{"formula": "kesterite Cu2CdGeSe4", "sg": "I-4", "xc": "vdW-DF-C09", "atomic volume [A^3/atom]": 23}
{"formula": "TiTaNbRu3", "sg": "P4mm", "xc": "DFT (r2SCAN)", "atomic volume [A^3/atom]": 15}
{"formula": "rhombohedral Cd3HgS2Se2", "sg": "R3m", "xc": "optB88-vdW", "atomic volume [A^3/atom]": 28}
{"formula": "ε-Hf3N2", "xc": "HISS", "atomic volume [A^3/atom]": 14}
{"formula": "hexagonal GeSi3", "sg": "P-6m2", "xc": "DFT (PBEsol)", "atomic volume [A^3/atom]": 21}
{"formula": "orthorhombic V3Ag", "sg": "Cmmm", "xc": "vdW-DF-cx", "atomic volume [A^3/atom]": 14}
{"formula": "orthorhombic CsRb3TeHI", "sg": "Imm2", "xc": "PET-MAD-S 1.6 (machine-learned potential)", "atomic volume [A^3/atom]": 43}
{"formula": "tetragonal CaPt2GaGe", "sg": "I4mm", "xc": "hybrid DFT (HSE06)", "atomic volume [A^3/atom]": 19}
{"formula": "orthorhombic InGa2N2As", "sg": "Imm2", "case": "(001) in-plane biaxial strain of -0.75%", "xc": "DFT (LDA)", "atomic volume [A^3/atom]": 16}
{"formula": "Pt2Pd2Zn", "sg": "C2/m", "xc": "PET-MAD-S 1.6 (machine-learned potential)", "atomic volume [A^3/atom]": 15}
{"formula": "orthorhombic Pt2NiZn", "sg": "Cmmm", "xc": "vdW-DF2", "atomic volume [A^3/atom]": 15}
{"formula": "orthorhombic Sc3SeTe2", "sg": "Immm", "xc": "DFT (r2SCAN)", "atomic volume [A^3/atom]": 24}
{"formula": "monoclinic TaNb3PN3", "sg": "Cm", "xc": "PET-OMAD-S (machine-learned potential)", "atomic volume [A^3/atom]": 12}
{"formula": "tetragonal Ni5SbTe2", "sg": "I4/mmm", "xc": "DFT (LDA)", "atomic volume [A^3/atom]": 16}
{"formula": "rhombohedral MgCdO2", "sg": "R3m", "case": "(0001) in-plane biaxial strain of +3.6%", "xc": "DFT (PBEsol)", "atomic volume [A^3/atom]": 15}
{"formula": "cubic Mo2RuCu", "sg": "Fm-3m", "xc": "r²SCAN+rVV10", "atomic volume [A^3/atom]": 14}
{"formula": "tetragonal HfAgSn2", "sg": "P4/mmm", "xc": "DFT (LDA)", "atomic volume [A^3/atom]": 20}
{"formula": "orthorhombic BaPtInSn2", "sg": "Imm2", "xc": "optB88-vdW", "atomic volume [A^3/atom]": 28}
{"formula": "hcp Pb", "sg": "P63/mmc", "case": "relaxed from C2/m", "xc": "DFT (PBEsol)", "atomic volume [A^3/atom]": 30, "experimental value": "volume = 29.31 Å³/atom (diffraction)"}
{"formula": "2H-SnS2", "xc": "PBEsol+D3", "atomic volume [A^3/atom]": 22}
{"formula": "tetragonal Ag2ZnCl4", "sg": "I-4", "xc": "DFT (r2SCAN)", "atomic volume [A^3/atom]": 26}
{"formula": "rhombohedral Mg3AlGaS6", "sg": "R3m", "xc": "DFT (PBEsol)", "atomic volume [A^3/atom]": 21}
{"formula": "cubic Cs2NaIrF6", "sg": "Fm-3m", "xc": "DFT (PBEsol)", "atomic volume [A^3/atom]": 17}
{"formula": "CoB", "sg": "Pnma", "case": "-3% biaxial strain in the (010) plane", "xc": "MACE-MPA-0 (machine-learned potential)", "atomic volume [A^3/atom]": 8, "experimental value": "unstrained CoB (Pnma): volume = 7.86 Å³/atom (diffraction)"}